First-principles data

Calculations on Na4IrO4 (I4/m) (temperature: 300) with Boltzmann equation in the hybrid HSE06 yield a HSE06-BTE average phonon linewidth normalized by frequency at 300 K of 3.46 % and a κC/(κP + κC) at 300 K (phonon BTE, HSE06) of 6.69 %.
Calculations on CuCdAlTe3 (Cm, monoclinic) with r2SCAN meta-GGA yield a ρ of 5.44 g/cm^3, an energy above the lowest-energy combination of other phases of 17 meV atom⁻¹ and a cohesive energy of 3.02 eV per atom.
With r2SCAN meta-GGA, we obtain for a (001)-oriented surface of In5Se8 (P-42m, tetragonal) a work function of 6.22 eV.
Calculations on CsTaB2O6 (Pmn21) with HSE06 hybrid DFT yield a calculated Eg (direct) of 5.27 eV and a calculated Eg^SOC of 4.93 eV.
With r2SCAN+rVV10, we obtain for Ca2RuGe2 (C2/m) a volume of 21.4 A^3/atom.
With r2SCAN meta-GGA, we obtain for a (110)-oriented surface of Ca3Pb2Ga2SiO12 (I41/acd, tetragonal) (remark: may be polar) a surface energy of 1.42 J/m².
Calculations on CsMgVF6 (Imma, orthorhombic) with r2SCAN+U yield a modulus of rigidity (G) of 35 GPa and an E-modulus of 88 GPa.
With r2SCAN+rVV10, we obtain for a (201)-oriented surface of TaVC (P2/m, monoclinic) a work function of 4.55 eV.
Calculations on Cu2HgSiTe3S (Cm, monoclinic) with HSE06 hybrid DFT yield an n-type Fermi surface complexity factor Nv*K* from HSE06 of 0.9, a HSE06 conduction-band effective mass in the light-mass direction of 0.16 m₀, a largest principal electron effective mass (HSE06) of 0.31 m₀, a smallest HSE06-calculated vertical energy difference between the electron band and the next band near the CB edge of 1.29 eV, an assured Nv*K* for electrons (HSE06) of 0.9 and an assured HSE06 electron DOS effective mass of 0.20 m₀.
Calculations on Mg2GeSiN4 (Pmn21, orthorhombic) with r2SCAN+rVV10 yield a modulus of rigidity (G) of 92 GPa and an E-modulus of 234 GPa.
Calculations on 1T-hafnium ditelluride with r2SCAN+rVV10, for the best-conducting or the mean polarisation yield a ħω at interband Im ε = 1 (best-conducting or mean polarization) of 0.86 eV.
Calculations on Ga2Te3 (Cc) with r2SCANh yield a volume of 32.0 A^3/atom.
Calculations on KNaO (P4/nmm, tetragonal) with r2SCAN meta-GGA yield a ρ of 2.68 g/cm^3, an energy above the lowest-energy combination of other phases of 2 meV atom⁻¹ and a cohesive energy of 2.86 eV per atom.
With r2SCAN meta-GGA, we obtain for K3Ta(O2)4 (I-42m) a high-frequency dielectric constant ε∞ (r2SCAN) of 2.60.
With r2SCAN meta-GGA, we obtain for Zr6PtBi2 (P-62m, hexagonal) a magnetization M of 0.00 Bohr magnetons per atom.
With a thermal average over PBEsol's bands (fitted to HSE06's, with spin-orbit coupling), we obtain for SnP2Se6 (R3) a conductivity effective mass of holes from the HSE06 band structure of 0.993 m₀.
With vdW-DF-cx, we obtain for CdI2-type rhodium ditelluride a volume of 23.6 A^3/atom. Experiment gives RhTe2 (Pa-3) a volume of 22.27 Å³/atom (diffraction).
With AMSET without the carriers' screening of phonons (r2SCAN's bands fitted to HSE06's, with spin-orbit coupling), we obtain for Na2PdO2 (Immm, orthorhombic) a POP share of the total hole scattering rate at 600 K (pure crystal) of 96 %, a ratio of the maximum p-type power factor along the best axis to the worst-axis power factor at the same carrier concentration (AMSET, 600 K) of 19.6, a p-type PF_max (AMSET, best axis, 600 K) of 15.0 μW/(cm K²), a p-type conductivity at p = 10¹⁹ cm⁻³ and 600 K (AMSET) of 1 S/cm and a hole mobility at p = 10¹⁹ cm⁻³ and 600 K (AMSET) of 1 cm² V⁻¹ s⁻¹.
With r2SCAN+D4, we obtain for LaZrRh (P4/nmm, tetragonal) a modulus of rigidity (G) of 21 GPa and an E-modulus of 60 GPa.
With r2SCAN meta-GGA, we obtain for Ba3SrLu2Bi2O12 (P-4m2, tetragonal) an optical dielectric constant of 4.49, a min. optical phonon freq. (Γ point) of -124 cm^-1 and a highest Γ-point phonon frequency including LO–TO splitting of 723 cm^-1.
With r2SCAN meta-GGA, we obtain for Ti4SiN2 (Cmcm, orthorhombic) a lowest principal resistivity ρ_min at 300 K (phonon scattering only) of 28.87 μΩ cm.
Calculations on SrNb6O16 (Cm, monoclinic) with G0W0 with spin-orbit coupling yield a calculated Eg of 4.02 eV.
Calculations on FeIrO4 (P2/c) with r2SCAN+U yield a magnetization M of 0.52 Bohr magnetons per atom.
Calculations on MnPt5 (P4/mmm, tetragonal) with r2SCAN meta-GGA yield a bulk modulus of 240 GPa.